{"formula": "Au5Ag", "sg": "Cmmm", "case": "-0.5% uniaxial strain along [010]", "xc": "r²SCAN", "lattice parameter a [Å]": 4.100, "cell parameter along the b axis [Å]": 12.48, "c [Å]": 4.097, "theoretical density [g/cm³]": 17.32, "mean nearest-neighbour distance [Å]": 2.898, "minimum first-shell distance around Ag [Å]": 2.898}
{"formula": "Ti2WCu", "sg": "P4/mmm", "xc": "r²SCAN", "lattice parameter a [Å]": 3.180, "c [Å]": 6.029, "theoretical density [g/cm³]": 9.345, "mean nearest-neighbour distance [Å]": 2.701}
{"formula": "Zr2SSeTe2", "sg": "P3m1", "case": "+0.5% uniaxial strain along [11-20]", "xc": "r²SCAN+D3(BJ)", "lattice parameter a [Å]": 3.856, "c [Å]": 12.82, "theoretical density [g/cm³]": 5.501, "mean nearest-neighbour distance [Å]": 2.716, "minimum first-shell distance around Zr [Å]": 2.563, "longest Zr–neighbour distance in the first coordination sphere [Å]": 2.909}
{"formula": "ZnP", "sg": "P-1", "xc": "r²SCAN", "lattice parameter a [Å]": 4.018, "cell parameter along the b axis [Å]": 4.029, "c [Å]": 5.528, "theoretical density [g/cm³]": 4.390, "mean nearest-neighbour distance [Å]": 2.293}
{"formula": "Sn2PtS5Se", "sg": "P3m1", "xc": "r²SCAN+rVV10", "lattice parameter a [Å]": 3.646, "c [Å]": 17.22, "theoretical density [g/cm³]": 5.626, "mean nearest-neighbour distance [Å]": 2.527}
{"formula": "TiSi2-type TiGe2", "xc": "r²SCAN", "lattice parameter a [Å]": 5.045, "cell parameter along the b axis [Å]": 8.626, "c [Å]": 8.732, "theoretical density [g/cm³]": 6.752, "mean nearest-neighbour distance [Å]": 2.617, "minimum first-shell distance around Ge [Å]": 2.617, "measured": "a = 8.618, b = 5.037, c = 8.796 Å (powder XRD, on the paper's own axes), density = 6.69 g/cm³ (TiSi2 type, X-ray)"}
{"formula": "CoNiTe2O2", "sg": "P4mm", "case": "-1.2% biaxial strain in the (001) plane", "xc": "GGA-PBEsol", "lattice parameter a [Å]": 3.650, "c [Å]": 7.734, "theoretical density [g/cm³]": 6.522, "mean nearest-neighbour distance [Å]": 2.077, "minimum first-shell distance around Ni [Å]": 1.894, "longest Ni–neighbour distance in the first coordination sphere [Å]": 1.894}
{"formula": "ScCoFeGe2", "sg": "I-4m2", "case": "-0.75% biaxial strain in the (001) plane", "xc": "r²SCAN", "lattice parameter a [Å]": 3.857, "c [Å]": 9.771, "theoretical density [g/cm³]": 6.968, "mean nearest-neighbour distance [Å]": 2.419, "minimum first-shell distance around Co [Å]": 2.276, "longest Co–neighbour distance in the first coordination sphere [Å]": 2.276}
{"formula": "MgZnO2", "sg": "P-6m2", "xc": "r²SCAN", "lattice parameter a [Å]": 3.472, "c [Å]": 4.276, "theoretical density [g/cm³]": 4.528, "mean nearest-neighbour distance [Å]": 2.004, "smallest separation between any zinc atom and another atom [Å]": 2.004}
{"formula": "ZnHg3Te4", "sg": "Amm2", "xc": "r²SCAN", "lattice parameter a [Å]": 4.558, "cell parameter along the b axis [Å]": 9.137, "c [Å]": 12.94, "theoretical density [g/cm³]": 7.257, "mean nearest-neighbour distance [Å]": 2.752}
{"formula": "Li4OBr2", "sg": "I4/mmm", "case": "+1.5% uniaxial strain along [110]", "xc": "HSE06", "lattice parameter a [Å]": 3.928, "c [Å]": 13.71, "theoretical density [g/cm³]": 3.195, "mean nearest-neighbour distance [Å]": 2.153, "minimum first-shell distance around Li [Å]": 1.871, "longest Li–neighbour distance in the first coordination sphere [Å]": 1.964}
{"formula": "PdPtGe", "sg": "F-43m", "xc": "r²SCAN", "lattice parameter a [Å]": 5.828, "theoretical density [g/cm³]": 12.56, "mean nearest-neighbour distance [Å]": 2.523}